Calculated properties

Formula & System & Theory & Calculated E$_g$ (direct) [eV] & expt. \\
\hline
fergusonite lanthanum niobate & -1.2% isotropic strain within the (001) plane & DD-PBE0 & 5.902 & unstrained LaNbO4 (monoclinic fergusonite, C2/c): band gap 4.35 eV (powder, UV-vis diffuse reflectance) \\